Computed values

[MACE-MPA-0 (machine-learned potential)] monoclinic ordered Hf₀.₅Ti₀.₅O₂ in No. 4: V/N = 10.8 A^3/atom
[DFT (PBEsol)] GeSi3C3Sn in Cm: V/N = 13.8 A^3/atom
[DFT (PBEsol)] monoclinic ordered Ga₀.₇₅Al₀.₂₅As₀.₇₅Sb₀.₂₅ in No. 8: V/N = 24.4 A^3/atom
[DFT (PBEsol)] tetragonal PdSe in No. 131: V/N = 21.4 A^3/atom; vs lab value: PdSe (P42/mbc): volume 19.50 Å³/atom (153 K, diffraction)
[PET-MAD-S 1.6+D3(BJ) (machine-learned potential)] trigonal ordered Cd₀.₅Hg₀.₅S₀.₅Te₀.₅ in No. 156: V/N = 29.9 A^3/atom
[r2SCAN+D3(BJ)] monoclinic HfZr₂S₄Se₂ in No. 8: V/N = 23.6 A^3/atom
[optB88-vdW] Bi4TeS3Se2 in P2/m: V/N = 29.1 A^3/atom
[PET-MAD-S 1.6 (machine-learned potential)] monoclinic GaAlS₃ in No. 12: V/N = 19.0 A^3/atom